Simulation summary

PBEsol predicts that hexagonal TiO2 (titanium dioxide) (space group P6_422, #181) has a lattice parameter a of 5.713 Å, a lattice constant c of 6.275 Å, a mass density of 2.243 g/cc, an average nearest-neighbor distance of 1.808 Å and a smallest separation between any titanium atom and another atom of 1.808 Å. When TiO2 (rutile, P42/mnm) is measured, the density is 4.23 g/cm³ (from specific gravity).
PBE gives tetragonal Fe8 P8 Sm3 Y1 (space group P4/mmm, #123) a lattice parameter a of 3.832 Å and a lattice constant c of 19.53 Å.
r²SCAN gives tetragonal K1 Nb2 O6 Rb1 (space group P4/mmm, #123) (+0.8% uniaxial strain parallel to [001]) a lattice parameter a of 5.676 Å, a lattice constant c of 4.050 Å, a mass density of 5.172 g/cc, an average nearest-neighbor distance of 2.177 Å, a smallest first-neighbour distance of rubidium of 2.838 Å and a maximum first-shell Rb–neighbour separation r_max of 2.862 Å.
r²SCAN predicts that CsAgF3 (space group I4/mcm) (+1.6% biaxial strain in the (001) plane) has a lattice parameter a of 6.435 Å, a lattice constant c of 8.616 Å, a mass density of 5.543 g/cc, an average nearest-neighbor distance of 2.314 Å, a smallest first-neighbour distance of cesium of 3.138 Å and a maximum first-shell Cs–neighbour separation r_max of 3.218 Å. In experiments on unstrained CsAgF3 (tetragonal distorted perovskite, I4/mcm), a = 6.489, c = 8.52 Å.
PBE predicts that trigonal Al5 As2 Ga1 N4 (space group P3m1, #156) (under biaxial strain of -1.5% in the (0001) plane) has a lattice parameter a of 3.348 Å, a lattice constant c of 17.38 Å, a mass density of 4.041 g/cc, an average nearest-neighbor distance of 2.006 Å, a smallest first-neighbour distance of arsenic of 2.323 Å and a maximum first-shell As–neighbour separation r_max of 2.490 Å.
PBEsol predicts that rhombohedral Pb1 S2 Zn1 (space group R-3m, #166) has a lattice parameter a of 3.818 Å, a lattice constant c of 19.28 Å, a mass density of 6.891 g/cc and an average nearest-neighbor distance of 2.651 Å.
PBEsol predicts that cubic Au1 Li3 (space group Fm-3m, #225) (remark: doubtful) has a lattice parameter a of 6.210 Å and an average nearest-neighbor distance of 2.689 Å. In experiments on it, a = 6.302 Å (diffraction).
PBEsol gives trigonal O8 Si3 Sn1 (space group P3, #143) (under biaxial strain of -1.5% in the (0001) plane) a lattice parameter a of 5.122 Å, a lattice constant c of 9.066 Å, a mass density of 2.668 g/cc, an average nearest-neighbor distance of 1.643 Å, a smallest first-neighbour distance of oxygen of 1.609 Å and a maximum first-shell O–neighbour separation r_max of 1.631 Å.
PBE predicts that orthorhombic In2 N3 Y1 (space group Immm, #71) (under biaxial strain of +1.6% in the (001) plane) has a lattice parameter a of 3.430 Å, a cell length b of 4.925 Å, a lattice constant c of 9.852 Å, a mass density of 7.194 g/cc, an average nearest-neighbor distance of 2.357 Å and a smallest first-neighbour distance of nitrogen of 2.340 Å.
PBE predicts that orthorhombic Si4 Ti1 Zr1 (space group Amm2, #38) (under biaxial strain of +0.5% in the (001) plane) has a lattice parameter a of 3.647 Å, a cell length b of 3.640 Å, a lattice constant c of 14.18 Å, a mass density of 4.437 g/cc, an average nearest-neighbor distance of 2.554 Å and a smallest first-neighbour distance of titanium of 2.633 Å.
r²SCAN gives rhombohedral Al1 Bi2 Fe1 O6 (space group R3, #146) (under biaxial strain of +2% in the (0001) plane) (remark: not the ground state) a lattice parameter a of 5.592 Å, a lattice constant c of 13.52 Å, a mass density of 8.120 g/cc, an average nearest-neighbor distance of 1.998 Å, a smallest first-neighbour distance of aluminum of 1.894 Å and a maximum first-shell Al–neighbour separation r_max of 2.005 Å.
PBEsol gives orthorhombic Ga1 In1 Te2 (space group I222, #23) (under biaxial strain of +2% in the (010) plane) a lattice parameter a of 6.981 Å, a cell length b of 7.987 Å, a lattice constant c of 8.362 Å, a mass density of 6.265 g/cc, an average nearest-neighbor distance of 2.873 Å and a smallest first-neighbour distance of tellurium of 2.672 Å.
PBE predicts that W6ZnSiSe6 (space group P-6) (at 9 GPa) has a lattice parameter a of 7.775 Å, a lattice constant c of 4.549 Å, a mass density of 11.65 g/cc, an average nearest-neighbor distance of 2.612 Å, a smallest first-neighbour distance of zinc of 2.923 Å and a maximum first-shell Zn–neighbour separation r_max of 3.063 Å.
PBEsol predicts that orthorhombic Al3 La2 O9 Ti1 (space group Cmmm, #65) (P = 3 GPa) has a lattice parameter a of 5.245 Å, a cell length b of 15.59 Å, a lattice constant c of 3.709 Å, a mass density of 6.031 g/cc, an average nearest-neighbor distance of 1.976 Å and a mean bond length between the Ti site and its 12 nearest neighbours of 2.562 Å.
r²SCAN gives rhombohedral Au1 Cu1 Sn2 (space group R3, #146) a lattice parameter a of 7.402 Å, a lattice constant c of 15.83 Å, a mass density of 9.906 g/cc, an average nearest-neighbor distance of 2.651 Å, a smallest first-neighbour distance of copper of 2.512 Å and a maximum first-shell Cu–neighbour separation r_max of 2.889 Å.
PBEsol gives InSe (space group Pnnm) (started as Pnnm) a lattice parameter a of 4.421 Å, a cell length b of 11.09 Å, a lattice constant c of 4.131 Å, a mass density of 6.354 g/cc, an average nearest-neighbor distance of 2.646 Å and a smallest separation between any indium atom and another atom of 2.646 Å. When InSe (phase not stated) is measured, the density is 5.55 g/cm³.
PBEsol gives orthorhombic MnS2 (manganese disulfide) (space group Pnnm, #58) a lattice parameter a of 4.627 Å, a cell length b of 5.481 Å, a lattice constant c of 3.187 Å, a mass density of 4.893 g/cc, an average nearest-neighbor distance of 2.207 Å and a smallest first-neighbour distance of sulfur of 2.207 Å. When MnS2 (hauerite (pyrite type), Pa-3) is measured, the density is 3.463 g/cm³ (natural mineral, specific gravity).
r²SCAN predicts that monoclinic Sb2O5 (antimony pentoxide) (space group P2_1/c, #14) (P = 2.5 GPa) has a lattice parameter a of 9.718 Å, a cell length b of 4.833 Å, a lattice constant c of 7.168 Å, a mass density of 6.813 g/cc, an average nearest-neighbor distance of 1.934 Å and a smallest first-neighbour distance of antimony of 1.879 Å. When Sb2O5 (C2/c) at ambient pressure is measured, the density is 6.7 g/cm³.
PBEsol predicts that orthorhombic Ru2 Si3 W1 Zr3 (space group Amm2, #38) (under biaxial strain of +0.5% in the (100) plane) has a lattice parameter a of 3.479 Å, a cell length b of 11.84 Å, a lattice constant c of 6.946 Å, a mass density of 8.637 g/cc, an average nearest-neighbor distance of 2.569 Å and a smallest first-neighbour distance of ruthenium of 2.419 Å.
PBE predicts that an atomically thin sheet of S4 Ta1 W1 (+3% uniaxial strain along the shortest lattice vector) has a lattice parameter a of 3.371 Å, a cell length b of 5.635 Å, an average nearest-neighbor distance of 2.439 Å, a thickness d from the bottommost to the topmost atom of 3.110 Å, a smallest first-neighbour distance of tungsten of 2.419 Å and a maximum first-shell W–neighbour separation r_max of 2.453 Å.
PBEsol predicts that tetragonal Co1 Hf1 Ni1 Si2 (space group I-4m2, #119) has a lattice parameter a of 3.688 Å, a lattice constant c of 9.630 Å, a mass density of 8.935 g/cc and an average nearest-neighbor distance of 2.356 Å.
PBE predicts that cubic Ga4 N3 P1 (space group P-43m, #215) has a lattice parameter a of 4.803 Å, a mass density of 5.274 g/cc, an average nearest-neighbor distance of 2.058 Å, a smallest first-neighbour distance of phosphorus of 2.241 Å and a maximum first-shell P–neighbour separation r_max of 2.241 Å.
r²SCAN gives trigonal Ge1 O8 Si3 (space group P3, #143) (P = 1.5 GPa) a lattice parameter a of 4.972 Å, a lattice constant c of 8.712 Å, a mass density of 2.536 g/cc and an average nearest-neighbor distance of 1.615 Å.
r²SCAN gives monoclinic Ge2 Hf1 Si2 Ti3 (space group Pm, #6) (under biaxial strain of -1.5% in the (001) plane) a lattice parameter a of 5.030 Å, a cell length b of 3.659 Å, a lattice constant c of 6.809 Å, a mass density of 6.936 g/cc, an average nearest-neighbor distance of 2.522 Å and a smallest first-neighbour distance of germanium of 2.548 Å.